compound  symmetry  system  functional  remark  result  experimental value
Pb4HfTi3O12  #107  -  DFT-r2SCAN  -  volume 13 Å³ per atom  -
monoclinic GaAlO3  #12  -  DD-RSH-CAM with spin-orbit coupling  -  computed band gap 7.0 eV  GaAlO3 (alloy, R-3c): band gap 6.45 eV (film, XPS energy-loss onset)
BeMoO4  #215  -  DFT-r2SCAN  -  net moment 0.0 μB per atom  -
MgVO2  #123  temperature: 300  DFT-HSE06  without scattering by spins  lattice thermal conductivity in its best direction at 300 K by the Boltzmann equation in HSE06 42.10 W/(m K); mean lattice thermal conductivity with one isotope of each element at 300 K by the Boltzmann equation in HSE06 41.18 W/(m K); lattice thermal conductivity along a at 300 K by the Boltzmann equation in HSE06 42.10 W/(m K); lattice thermal conductivity along b at 300 K by the Boltzmann equation in HSE06 42.10 W/(m K); lattice thermal conductivity along c at 300 K by the Boltzmann equation in HSE06 35.14 W/(m K)  -
CdIn2SnP4  #121  temperature: 300  DFT-HSE06  -  lattice thermal conductivity along c at 300 K by the Boltzmann equation in HSE06 31.46 W/(m K)  -
PbCuOSe  #129  -  DFT-r2SCAN  -  bulk modulus 30 GPa  -
AcHO  R-3m  (0001) surface  DFT-r2SCAN  -  ionization potential 5.5 eV  -
SiP2O7  #176  -  DFT-HSE06  -  energy of formation -2.4 eV per atom  -
beta1-Cu3Al  #225  -  r²SCAN, for the best-conducting or the mean polarisation  -  energy of the lowest plasmon for the best-conducting or the mean polarisation 2.46 eV  -
Zn2SiO4-II  -  temperature: 300  DFT-r2SCAN  -  lattice thermal conductivity along c at 300 K by the Boltzmann equation in r2SCAN 11.08 W/(m K)  -
(112)-oriented TiPt4Zn2Al surface  #123  -  DFT-PBEsol  -  surface energy 1.5 J/m²  -
Mg4Sb2Te  #166  temperature: 300, bands: hse06, carriers: electrons, doping: 19  phonons at Γ and the response to a field (r²SCAN)  -  static permittivity, as AMSET was given it 33.7; polar phonon's effective energy 23 meV  -